Within r2SCAN+rVV10, RbIBrCl [Pnma, orthorhombic] is found to have a computed E_g of 2.43 eV.
Within r2SCAN+rVV10, ZrTiSe4 [P2/c, monoclinic] is found to have a magnetization M of 0.00 μB per atom.
Within r2SCAN+U, Li2CrMoO4 [Imma, orthorhombic] is found to have a magnetization M of 0.00 μB per atom.
CaZn2Al2 [I4/mmm, tetragonal] (wavelength: 633, thickness: 10) was studied in PBEsol, for the best-conducting or the mean polarisation (remark: above a zero of ε1 at 1.33 eV that is too damped to count), where its lowest plasmon energy (best-conducting or mean polarization) equals 12.66 eV.
Within r2SCAN+rVV10, MgSbO(BO3) [Pnma, orthorhombic] is found to have a pressure derivative of the average refractive index (dn/dP) of 8.55 10⁻³ per GPa, a maximum stress-optic coefficient of 11.32 per TPa, a largest longitudinal-mode acousto-optic figure of merit of 5.70 10⁻¹⁵ s³/kg and a highest value of the Brillouin figure n⁷p²/(ρv) of 202.3 10⁻⁹ m² s/kg.
Sr19V12O49 [P3, trigonal] (element: O) was studied in DFT (r2SCAN), where its mean O 1s core-level shift due to screening equals 1.55 eV.
SrGaGeH [P3m1, trigonal] was studied in DFT-PBE, where its formation energy per atom equals -0.48 eV per atom.
AuCu3-type LaBi3 was studied in r2SCAN+rVV10, where its magnetization M equals 0.00 μB per atom.
KSmTe2 [R-3m, rhombohedral] was studied in DFT (r2SCAN), where its r2SCAN high-frequency relative permittivity equals 6.07.
SrIn4P [Cmcm] was studied in r2SCAN, for the best-conducting or the mean polarisation, where its lowest plasmon energy (best-conducting or mean polarization) equals 11.83 eV.
Within PBEsol with the coupling to phonons, Li2BC [R3m, rhombohedral] is found to have an electronic specific heat coefficient γ of 1.83 mJ/(mol K²).
Within r2SCAN, of the electrons alone, at long wavelengths, Ge2TeI2 [R-3m, rhombohedral] is found to have a Δn of 1.277 and an optical refractive index of 3.748.
LuNiP [P-6m2] was studied in DFT-PBE, where its computed E_g equals 0.00 eV.
Sr5Pb3TeBr14 [Imm2, orthorhombic] was studied in HSE06+D3, where its magnetization M equals 0.00 μB per atom.
Within DFT (r2SCAN), SrSb2S2 [C2/m, monoclinic] is found to have a formation energy per atom of -0.97 eV per atom.
Within r2SCAN+rVV10, Rb2AgTaS4 [Fddd] is found to have an atomic volume of 29.0 Å3/atom. As measured, Rb2AgTaS4 (Fddd) has a volume of 29.64 Å³/atom (diffraction).
NbNiP2 [Pnma, orthorhombic] was studied in DFT (r2SCAN), where its formation energy per atom equals -0.80 eV per atom.
Within DFT (r2SCAN), Rh5CdZnIn37 [P4, tetragonal] (wavelength: 633, thickness: 10) is found to have a colour coordinate b* of 1, a CIELAB chroma C*_ab of 1, a flat-surface absorptance averaged over the solar spectrum of 26 %, a light transmittance τ_v of a layer of thickness 10 nm under daylight illumination of 16 %, a hyperbolic bandwidth of 0.00 eV and a polarization-dependent reflectance difference (633 nm) of 4 points.
RbSnAs [P63mc, hexagonal] was studied in hybrid DFT (HSE06), where its computed E_g equals 0.92 eV.
Within r2SCAN+rVV10, zincblende MgTe is found to have a formation energy per atom of -1.03 eV per atom. When MgTe (P63mc) is measured, the formation enthalpy is -208 kJ/mol, or -1.08 eV/atom (powder, tabulated experimental enthalpy).
1T-ZrS2 [P-3m1, trigonal] was studied in r2SCAN+D4, where its minimum energy spacing between the highest and second-highest valence bands near the band edge equals 0.07 eV, its minimum eigenvalue of the hole effective-mass tensor equals 0.38 mₑ, its effective hole mass m_h* along the direction of largest mass equals 2.47 mₑ, its energy separation between the highest and second-highest valence bands at the VBM k-point equals 0.46 eV and its average in-plane electron effective mass equals 0.56 mₑ.
Within DD-r2SCANH with spin-orbit coupling, Be4IBrF6 [Cm, monoclinic] is found to have a DD-r²SCANH direct–fundamental gap difference E_g,dir − E_g of 0.00 eV.
LaAg3Al2 [P6/mmm, hexagonal] was studied in PBEsol with the coupling to phonons, where its electronic specific heat coefficient γ equals 12.20 mJ/(mol K²).
Within DD-r2SCANH with spin-orbit coupling, PbBi2CdO6 [R3] is found to have a computed E_g of 2.98 eV.
Within G₀W₀@r2SCAN, wurtzite ZnO (gap: G0W0, wavelength: 589, thickness: 500) is found to have a one-shot GW gap E_g to which the spectrum is adjusted of 2.88 eV. Measurements on it find a band gap of 3.37 eV (wurtzite, bulk).
Within DFT (r2SCAN), Na2Ge2O5 [P4/nmm, tetragonal] is found to have a computed smallest direct band-gap energy E_g,dir of 2.94 eV.
Rh3PbBiS2 [R-3m] was studied in DFT-PBEsol, where its ρ equals 10.10 g cm⁻³ and its DOS at the Fermi level equals 0.76 per eV per atom.
hexagonal La2O3 [P-3m1] was studied in DFT (r2SCAN), where its atomic volume equals 16.4 Å3/atom. In the lab, La2O3 (Ia-3) shows a volume of 18.62 Å³/atom (diffraction).
LiGaSi2O6 [C2, monoclinic] was studied in DFT (r2SCAN), where its ρ equals 2.90 g cm⁻³, its energy above the lowest-energy combination of other phases equals 23 meV atom⁻¹ and its atomization energy per atom equals 5.78 eV per atom.
Ho2CrO6 [I41/acd, tetragonal] was studied in hybrid DFT (HSE06) (remark: 4f levels left out), where its computed E_g equals 2.73 eV.
Within HSE06 with spin-orbit coupling, PbBiO2I [I4mm] is found to have a HSE06+SOC band gap of 2.05 eV, a spin splitting at the top of the valence band with the HSE06 hybrid functional of 24 meV, a CB-edge spin splitting Δ_c from HSE06 of 422 meV, a HSE06 conduction-band-edge Rashba constant of 2.01 eV Å, a single-axis share of the spin texture at the conduction band minimum in HSE06 of 50 % and an overall single-axis fraction of the CBM spin texture (HSE06) of 50 %. When PbBiO2I (I4/mmm) is measured, the optical gap is 1.92 eV (powder, diffuse reflectance).
Within hybrid DFT (HSE06), Al10SiO17 [P63mc, hexagonal] is found to have an optical permittivity ε_opt of 2.59, a lowest zone-centre optical mode frequency of 37 cm-1 and a wavenumber of the highest vibrational mode at the Brillouin zone center with TO–LO splitting of 1269 cm-1.